Computed values

* Hf2SnSrO6 in P4/mmm, #123: vdW-DF-C09 (remark: doubtful) directional harmonic mean hole mass ⟨1/m_h*⟩⁻¹ 1.478 m0
* PbZrBa2O6 in Fm-3m, #225, -3% equibiaxial strain in (001), other strain components zero: r2SCAN+rVV10 (remark: doubtful) directional harmonic mean hole mass ⟨1/m_h*⟩⁻¹ 1.216 m0
* YAlN2 in P3m1: GGA-PBEsol directional harmonic mean hole mass ⟨1/m_h*⟩⁻¹ 0.419 m0
* 2H-WSe2: r²SCAN directional harmonic mean hole mass ⟨1/m_h*⟩⁻¹ 0.775 m0; vs experimental value: WSe2 (monolayer, P63/mmc): hole mass 0.45 m_e (monolayer, temperature dependence of Shubnikov-de Haas oscillation amplitude)
* KSrZrNbO6 in P4/nmm: r²SCAN (remark: doubtful) directional harmonic mean hole mass ⟨1/m_h*⟩⁻¹ 1.607 m0
* Al3As2Sb in I-4m2, +0.75% uniaxial strain along [001]: r²SCAN directional harmonic mean hole mass ⟨1/m_h*⟩⁻¹ 0.240 m0, strain energy 0.316 meV/atom, applied uniaxial stress (σ > 0 for tension) 0.545 GPa
* Sc3AlN4 in P-43m, +1.5% uniaxial strain along [110], other dimensions held: GLLB-SC directional harmonic mean hole mass ⟨1/m_h*⟩⁻¹ 2.721 m0
* Ta2O5 in Pmmn, #59: LAK directional harmonic mean hole mass ⟨1/m_h*⟩⁻¹ 2.207 m0
* ordered Na0.5Li0.5H in P4/mmm, #123, (001) biaxial strain, ε = -1%: GGA-PBE directional harmonic mean hole mass ⟨1/m_h*⟩⁻¹ 0.680 m0, strain energy 0.472 meV/atom, average in-plane stress (tensile positive) -0.677 GPa
* Ga2InYO6 in P-3m1, #164: GGA-PBEsol directional harmonic mean hole mass ⟨1/m_h*⟩⁻¹ 1.957 m0
* GeZrSi2O8 in I-4, #82: GGA-PBEsol (remark: doubtful) directional harmonic mean hole mass ⟨1/m_h*⟩⁻¹ 1.266 m0
* Y3Sc4N7 in C2/m, #12: r²SCAN directional harmonic mean hole mass ⟨1/m_h*⟩⁻¹ 0.371 m0
* NaCl-type SrTe: GGA-PBEsol directional harmonic mean hole mass ⟨1/m_h*⟩⁻¹ 0.326 m0
* ordered InTe0.5Se0.5 in R3m, #160: r2SCAN+D3(BJ) directional harmonic mean hole mass ⟨1/m_h*⟩⁻¹ 0.164 m0
* SnK4S4 in P-43m, #215, (001) biaxial strain, ε = -1.5%: GGA-PBE (remark: doubtful) directional harmonic mean hole mass ⟨1/m_h*⟩⁻¹ 6.088 m0
* MoWS2Se2 in Cm, #8, [001] axis strained uniaxially by +1.2%: GFN1-xTB (tight binding) (remark: doubtful: it relaxed to a cell whose proportions differ from the given one's by over 8%) directional harmonic mean hole mass ⟨1/m_h*⟩⁻¹ 0.876 m0, strain energy 1.232 meV/atom, applied uniaxial stress (σ > 0 for tension) 1.798 GPa